First-principles data

| Crystal | Space group | System | Method | Remark | Result | measured |
|---|---|---|---|---|---|---|
| LaHgGa₂Al₄ | P4/mmm | - | HSE06 | - | density of states within about 0.2 eV of the Fermi level 0.235 states/eV per atom | - |
| TaB₂ | R3̄m | - | PBEsol | - | density of states within about 0.2 eV of the Fermi level 0.108 states/eV per atom | - |
| Ta7Ru | Im-3m | - | MS-B86bl | - | density of states within about 0.2 eV of the Fermi level 1.097 states/eV per atom | - |
| Ti₂InAl | P4/mmm | +1.6% biaxial strain in the (100) plane, other dimensions held | r²SCAN+SOC | - | density of states within about 0.2 eV of the Fermi level 0.757 states/eV per atom; mean Fermi velocity 3.355 10⁵ m/s; energy relative to the unstrained cell 7.381 meV/atom; mean in-plane stress, positive in tension 4.049 GPa | - |
| NbMo₆ | R3̄m | - | PBEsol | - | density of states within about 0.2 eV of the Fermi level 0.518 states/eV per atom | - |
| ZnGaSnSb₃ | Imm2 | - | optB86b-vdW | - | density of states within about 0.2 eV of the Fermi level 0.056 states/eV per atom | - |
| epsilon-Ti₂N | P4₂/mnm | +2.4% biaxial strain in the (100) plane, other dimensions held | SG4 | - | density of states within about 0.2 eV of the Fermi level 0.509 states/eV per atom; energy relative to the unstrained cell 20.51 meV/atom; mean in-plane stress, positive in tension 11.01 GPa | - |
| RuPd₃Ge₄ | Pm | - | PBEsol | - | density of states within about 0.2 eV of the Fermi level 0.347 states/eV per atom | - |
| Sr₃C | Cmme | at 1.5 GPa | N12 | - | density of states within about 0.2 eV of the Fermi level 1.014 states/eV per atom | - |
| Al₂Au₂Sn | P3m1 | on the lattice of Ga2Au2Sn | OFR2 | - | density of states within about 0.2 eV of the Fermi level 0.432 states/eV per atom | - |
| B19 TiAu | Pmma | -1.5% uniaxial strain along [010] | r2SCAN | - | density of states within about 0.2 eV of the Fermi level 0.738 states/eV per atom; mean Fermi velocity 3.670 10⁵ m/s; spin polarisation near the Fermi level 11.39 %; largest spin moment on one atom 0.893 μB; energy relative to the unstrained cell 1.189 meV/atom; uniaxial stress, positive in tension -1.292 GPa | TiAu (Pmma): ordered moment 0.15 μB (for Ti, at 2 K, by neutron diffraction, on a polycrystal) |
| AgPd₂Zn | P4/mmm | started as Cmmm | PBEsol | - | density of states within about 0.2 eV of the Fermi level 0.194 states/eV per atom; mean Fermi velocity 7.548 10⁵ m/s; energy relative to the Fm-3m structure 9.31 meV/atom; Poisson's ratio (Hill average) 0.374; longitudinal speed of sound in a polycrystal 4.488 km/s; transverse speed of sound in a polycrystal 2.010 km/s | - |
| MoCr₄Ga | F4̄3m | - | optPBE-vdW | - | density of states within about 0.2 eV of the Fermi level 0.681 states/eV per atom | - |
| Zn₂Al | Immm | - | HSE06 | - | density of states within about 0.2 eV of the Fermi level 0.263 states/eV per atom | - |
| Sc4Fe | I4/m | +3% uniaxial strain along [001], other dimensions held | PBEsol | - | density of states within about 0.2 eV of the Fermi level 1.095 states/eV per atom; energy relative to the unstrained cell 8.142 meV/atom; uniaxial stress, positive in tension 4.207 GPa | - |
| CdSn₄S₂Te₃ | I4/mmm | on the lattice of PbSn4S2Te3 | HSE06 | - | density of states within about 0.2 eV of the Fermi level 0.183 states/eV per atom | - |
| ScCu₂Ga₄ | I4/mmm | at 8 GPa | r2SCAN | - | density of states within about 0.2 eV of the Fermi level 0.360 states/eV per atom | - |
| Y₂ScInP₄ | I4̄m2 | - | r2SCAN | - | density of states within about 0.2 eV of the Fermi level 0.058 states/eV per atom | - |
| Pt₄Cu₃ | I4/mmm | on the lattice of Au4Cu3 | LDA | - | density of states within about 0.2 eV of the Fermi level 1.233 states/eV per atom | - |
| SnPtTe₄ | C2/m | - | MS2 | - | density of states within about 0.2 eV of the Fermi level 0.159 states/eV per atom | - |
| LaCuGe | P6₃/mmc | - | PBEsol | - | density of states within about 0.2 eV of the Fermi level 0.354 states/eV per atom | - |
| AuAg₅ | C2/m | at 16 GPa | PBEsol | - | density of states within about 0.2 eV of the Fermi level 0.238 states/eV per atom | - |
| Rh₅InAl₄ | P4/mmm | - | HSE06 | - | density of states within about 0.2 eV of the Fermi level 0.217 states/eV per atom | - |
| marcasite-type IrN₂ | - | - | SCAN+rVV10 | - | density of states within about 0.2 eV of the Fermi level 0.360 states/eV per atom | - |
| Rb₂KRuF₆ | Fm3̄m | - | PBEsol | doubtful: the average over energy may be far from the value at the Fermi level itself, and can even change the other way | density of states within about 0.2 eV of the Fermi level 0.806 states/eV per atom | - |
| NbSnPtTe₆ | R3 | - | HSE06 | doubtful | density of states within about 0.2 eV of the Fermi level 0.383 states/eV per atom | - |
| Au₂Ag₂Ga | P4/mbm | -3% uniaxial strain along [110] | optB88-vdW | - | density of states within about 0.2 eV of the Fermi level 0.304 states/eV per atom | - |
| Hf₂Si | I4/mcm | +1.5% uniaxial strain along [100] | SCAN | - | density of states within about 0.2 eV of the Fermi level 0.390 states/eV per atom | - |
| Mo₂Ag₃Co₃ | Amm2 | - | TM | - | density of states within about 0.2 eV of the Fermi level 0.975 states/eV per atom; spin polarisation near the Fermi level 8.96 %; largest spin moment on one atom 1.158 μB | - |
| BaSrZn2 | R3m | - | HSEsol | - | density of states within about 0.2 eV of the Fermi level 0.732 states/eV per atom; mean Fermi velocity 3.445 10⁵ m/s | - |
| TiMoCo₃Al₃ | P4̄m2 | - | WC | - | density of states within about 0.2 eV of the Fermi level 0.697 states/eV per atom | - |
| TiRhAuSn | F-43m | on the lattice of TiRhCuSn | LDA | - | density of states within about 0.2 eV of the Fermi level 0.702 states/eV per atom; mean Fermi velocity 3.067 10⁵ m/s | - |